Calculated properties

ordered Ba0.5Sr0.5WO4 [I-4] by GGA-PBEsol => theoretical smallest direct gap 4.438 eV
Rb3Cl2Br [P-6m2], -2.4% uniaxial strain along [0001] by GGA-PBE => lattice constant a 4.699 Å, lattice constant c 12.21 Å, density 2.895 g/cm³, mean distance to the nearest neighbour 3.371 Å, shortest distance from Br to its first shell of neighbours 3.446 Å, longest distance from Br to its first shell of neighbours 3.446 Å
AgNaTe [Pnma], at 8 GPa by r²SCAN => theoretical band gap 1.19 eV
tetragonal ZrO2 by r2SCAN+SOC (remark: doubtful) => hole mass (harmonic mean over directions) 1.515 m_e
rock-salt GaAs [Fm-3m] by PBE+D3(BJ) => bulk modulus 79 GPa; vs measured: GaAs (phase not stated): bulk modulus 76.9 GPa (77 K)
PbSiP2 [R3m], at 4 GPa by PET-OMAD-S+D3(BJ) (machine-learned potential) => lowest optical phonon at the zone centre (negative if imaginary) 30.57 cm⁻¹
RhRu [P2/m] by SevenNet-0 (machine-learned potential) => formation energy 0.05 eV/atom
α-cristobalite SiO2 [P4_12_12] by PET-MAD-S 1.6 (machine-learned potential) => volume 14.4 Å³/atom; vs measured: volume 14.27 Å³/atom (diffraction)
MoS2, two-dimensional (2D) nanosheet by rev-vdW-DF2 => ionization energy 5.96 eV
ordered SnTi0.5Zr0.5O3 [P4/mmm] by r²SCAN => density 5.967 g/cm³, mean distance to the nearest neighbour 2.150 Å, lattice constant a 5.688 Å, lattice constant c 4.064 Å, mean distance from the Sn site to its 12 nearest neighbours 2.854 Å
GaCuO2 [P3m1] by r2SCAN+D4 (remark: doubtful: it includes the strain energy of another functional's geometry) => formation energy -1.21 eV/atom
TaLi2AsO6 [P4/m] by GGA-PBE (remark: doubtful) => theoretical smallest direct gap 1.384 eV
W3VS6Se2 [P3m1] by PBE+D3(BJ) => density 7.438 g/cm³, mean distance to the nearest neighbour 2.414 Å, lattice constant a 3.184 Å, lattice constant c 24.23 Å, mean distance from the V site to its 6 nearest neighbours 2.352 Å
Ga2TeSe [Cm], +3% shear strain between [100] and [010] by PBE+D3(BJ) => mean distance to the nearest neighbour 2.532 Å, shortest distance from Te to its first shell of neighbours 2.671 Å, longest distance from Te to its first shell of neighbours 2.714 Å
Zr2PbSi3 [C2/m] by PET-OMat-S (machine-learned potential) => shear modulus (Hill average) 58.45 GPa, Young's modulus (Hill average) 147.6 GPa
Ge, at 3 GPa by HSE => theoretical smallest direct gap 0.605 eV
HgPbSeTe [R3m], on the lattice of CdHgSeTe by GGA-PBEsol => mean distance to the nearest neighbour 2.648 Å, mean distance from the Pb site to its 4 nearest neighbours 2.802 Å
ordered Sn0.5Ge0.25Si0.25O2 [Pmmm] by rigid-ion Morse (force field) (remark: without LO-TO splitting) => highest zone-center phonon frequency 969 cm-1
half-Heusler ZnLiN, -0.8% biaxial strain in the (110) plane by GGA-PBEsol => density 5.055 g/cm³, mean distance to the nearest neighbour 2.087 Å, shortest distance from N to its first shell of neighbours 2.086 Å, longest distance from N to its first shell of neighbours 2.106 Å, strain normal to the (110) plane 0.446 %; vs measured: unstrained ZnLiN (antifluorite type, F-43m): density 4.61 g/cm³
PtSe2 [P-3m1], on the lattice of PtS2 by PBE+D3(BJ) (remark: without LO-TO splitting) => highest zone-center phonon frequency 242 cm-1
ordered HgS0.4Se0.4Te0.2 [R3m] by GGA-PBE => volume 30.4 Å³/atom
L12 GaPt3 by GGA-PBE => density 17.77 g/cm³, mean distance to the nearest neighbour 2.787 Å, lattice constant a 3.941 Å, mean distance from the Ga site to its 12 nearest neighbours 2.787 Å; vs measured: a = 3.892 Å (γ', AuCu3 type)
HfSiO4 [Cmmm], at 5 GPa by GW (G0W0@PBE) => theoretical band gap 3.82 eV; vs measured: HfSiO4 (amorphous) at ambient pressure: band gap 6.0 eV
Sb2Te3 [R-3m] by PBE+D3 (remark: without LO-TO splitting) => highest zone-center phonon frequency 165 cm-1; vs measured: highest zone-centre phonon 165 cm⁻¹ (rhombohedral, Raman spectroscopy)